Simulation summary

When HgZnTe2 (P-4m2) is calculated with PET-OMat-S (machine-learned potential), the volume is 33 Å³ per atom.
We ran DFT-PBE on the Mg-Tb-Fe-Al compound Mg4Tb2Fe3Al5 (No. 40) and found that its volume is 18 Å³ per atom.
We ran MACE-MPA-0+D3(BJ) (machine-learned potential) on ordered InGa0.5Al0.5O3 (No. 8) and found that its volume is 12 Å³ per atom.
When Ge2C3 (No. 160) (under 2 GPa pressure) is calculated with GFN1-xTB (tight binding), the volume is 11 Å³ per atom.
We ran DFT (LDA) on the Ni-Ga-Bi compound Ni2GaBi (No. 26) (-2.4% [001] uniaxial strain) and found that its volume is 15 Å³ per atom.
We ran DFT-PBEsol on GaAlSe3 (R-3c) and found that its volume is 22 Å³ per atom.
We ran DFT (LDA) on CuScO2 (P-6m2) and found that its volume is 12 Å³ per atom. Experiment gives CuScO2 (P63/mmc) a volume of 12.79 Å³/atom (250 K, diffraction).
When Ta2O5 (C2/m) is calculated with DFT-PBE, the volume is 18 Å³ per atom. Measurements on Ta2O5 (Pmmm) find a volume of 12.73 Å³/atom (diffraction).
We ran DFT-PBEsol on In2Al2P3Sb (Amm2) (Imm2 order) and found that its volume is 25 Å³ per atom.
We ran CHGNet 0.3.0 (machine-learned potential) on chalcopyrite silver indium sulfide (No. 122) and found that its volume is 25 Å³ per atom. In experiments on it, the volume is 24.16 Å³/atom (diffraction).
We ran Stillinger-Weber (force field) on ordered Cd0.4Hg0.4Zn0.2Te (No. 160) (under biaxial strain of -0.75% in the (0001) plane) and found that its volume is 32 Å³ per atom.
When cobalt platinum germanide (Co2PtGe) (No. 225) is calculated with DFT-PBEsol, the volume is 13 Å³ per atom.
We ran PET-OMat-S (machine-learned potential) on the Au-Ag-In compound AuAg9In2 (No. 65) and found that its volume is 19 Å³ per atom.
When fluorite-type cobalt disilicide (under biaxial strain of +2% in the (001) plane) is calculated with PW91, the volume is 13 Å³ per atom. As measured, unstrained CoSi2 (Fm-3m) has a volume of 12.87 Å³/atom (diffraction).
We ran PET-OMat-S (machine-learned potential) on ZrIn (Pm-3m) and found that its volume is 22 Å³ per atom.
When vanadium iridium silicide (VIrSi2) (No. 26) is calculated with PET-MAD-S 1.6 (machine-learned potential), the volume is 13 Å³ per atom.
We ran DFT (LDA) on AuAlSSe (P3m1) and found that its volume is 23 Å³ per atom.
When ordered Sn0.5Ge0.5O2 (No. 113) is calculated with AM05, the volume is 11 Å³ per atom.
We ran DFT-PBEsol on tungsten ruthenium phosphide (W3Ru3P2) (No. 6) and found that its volume is 14 Å³ per atom.
When Y3CF5 (P-62m) (at 4 GPa) is calculated with DFT-PBEsol, the volume is 13 Å³ per atom.
We ran DFT-PBEsol on ordered In0.75Al0.25P0.75As0.25 (No. 39) and found that its volume is 25 Å³ per atom.
We ran DFT-PBE on Fe2RuPd2Ni3 (Pmm2) and found that its volume is 13 Å³ per atom.
When delta-tungsten mononitride (No. 187) (under biaxial strain of +2.4% in the (0001) plane) is calculated with DFT-PBE, the volume is 11 Å³ per atom. As measured, unstrained WN (P-6m2) has a volume of 10.23 Å³/atom (diffraction).
When the La-Pb compound La3Pb (No. 221) is calculated with PBE+D3(BJ), the volume is 31 Å³ per atom.